Computed values

## scheelite-type ytterbium phosphate, T/K = 300
DFT-r2SCAN results
lattice thermal conductivity (a): 7.3 W/(m K)
lattice thermal conductivity (b): 7.3 W/(m K)
lattice thermal conductivity (c): 4.8 W/(m K)
measured: YbPO4 (I41/amd): thermal conductivity = 11.71 W/(m K) (polycrystal, 98% dense, 293 K, from thermal diffusivity and specific heat)

## ZrPdSi in Pnma, electrons
HSE06 + SOC results
Seebeck coefficient at 900 K (doping 1e+18 per cm³): -12 μV/K
Seebeck coefficient at 900 K (doping 1e+19 per cm³): -13 μV/K
Seebeck coefficient at 900 K (doping 1e+20 per cm³): -24 μV/K
Seebeck coefficient at 900 K (doping 1e+21 per cm³): -68 μV/K

## BaLaCuO4 in I4mm
r2SCAN and HSE06 results
remark: signs depend on the cell's orientation
piezoelectric stress coefficient (e15): 0.48 C/m²
piezoelectric stress coefficient (e31): 0.13 C/m²
piezoelectric stress coefficient (e33): 1.98 C/m²

## BiRe2O6 in C2/c
HSE06 + SOC results
undoped Seebeck coefficient (300 K): -11 μV/K
undoped Seebeck coefficient (600 K): -13 μV/K
undoped Seebeck coefficient (900 K): -8 μV/K

## BaSr2CrF8 in P-1
r2SCAN+U and HSE06 results
strongest infrared line: 252 cm-1
strongest infrared line's intensity: 386 km/mol
total infrared intensity: 2628 km/mol
highest polar longitudinal frequency: 522 cm-1

## HfSnO4 in I41md
DFT-r2SCAN results
elastic constant (C11): 436 GPa
elastic constant (C12): 21.5 GPa
elastic constant (C13): 157 GPa
elastic constant (C33): 434 GPa
elastic constant (C44): 104 GPa
elastic constant (C66): 41.4 GPa

## AgAlSiTe4 in I-4, electrons
HSE06 + SOC results
Seebeck coefficient at 300 K (doping 1e+18 per cm³): -396 μV/K
Seebeck coefficient at 300 K (doping 1e+19 per cm³): -206 μV/K
Seebeck coefficient at 300 K (doping 1e+20 per cm³): -67 μV/K

## Ba2GaTaO6 in Fm-3m, n-type carriers
HSE06 + SOC results
Seebeck coefficient at 600 K (doping 1e+18 per cm³): -739 μV/K
Seebeck coefficient at 600 K (doping 1e+19 per cm³): -541 μV/K
Seebeck coefficient at 600 K (doping 1e+20 per cm³): -346 μV/K
Seebeck coefficient at 600 K (doping 1e+21 per cm³): -171 μV/K